{"formula": "hexagonal Ti₃C₂Ga", "sg": "#194", "xc": "PET-OMAD-S (machine-learned potential)", "V/N [A^3/atom]": 12}
{"formula": "tetragonal GeSi₇", "sg": "#115", "case": "+3% biaxial strain in the (001) plane", "xc": "PBEsol", "V/N [A^3/atom]": 21}
{"formula": "Ru3TiAl2", "sg": "P-3m1", "xc": "SCAN", "V/N [A^3/atom]": 13}
{"formula": "MgZnO2", "sg": "R3m", "xc": "PET-OMAD-S (machine-learned potential)", "V/N [A^3/atom]": 12}
{"formula": "rhombohedral Al₄GaN₅", "sg": "#166", "xc": "r2SCAN+D3(BJ)", "V/N [A^3/atom]": 8}
{"formula": "SbPTeSe2", "sg": "Cm", "xc": "rVV10", "V/N [A^3/atom]": 28}
{"formula": "AgHg2AlTe4", "sg": "I-42m", "case": "at 1.5 GPa", "xc": "HSE06", "V/N [A^3/atom]": 32}
{"formula": "PdCdAu2", "sg": "F222", "xc": "PBEsol", "V/N [A^3/atom]": 17}
{"formula": "rhombohedral Cd₂Ni₃Si", "sg": "#166", "xc": "PBEsol", "V/N [A^3/atom]": 13}
{"formula": "tetragonal Y₂O₂Se (yttrium oxyselenide)", "sg": "#139", "xc": "mBEEF", "V/N [A^3/atom]": 18}
{"formula": "trigonal RbCdSbCl₆", "sg": "#149", "xc": "OFR2", "V/N [A^3/atom]": 31}
{"formula": "trigonal Sc₂PdAl₆", "sg": "#164", "xc": "r2SCAN", "V/N [A^3/atom]": 18}
{"formula": "monoclinic CuCdGaSe₃", "sg": "#8", "xc": "r2SCAN", "V/N [A^3/atom]": 24}
{"formula": "cubic MgHfPd₂", "sg": "#225", "xc": "HSE06", "V/N [A^3/atom]": 17}
{"formula": "monoclinic CsLiZrBr₄Cl₂", "sg": "#5", "xc": "PBEsol", "V/N [A^3/atom]": 35}
{"formula": "trigonal CdCl₂ (cadmium chloride)", "sg": "#156", "xc": "r2SCAN+D3(BJ)-ATM", "V/N [A^3/atom]": 25, "experiment": "CdCl2 (R-3m): volume = 24.94 Å³/atom (diffraction)"}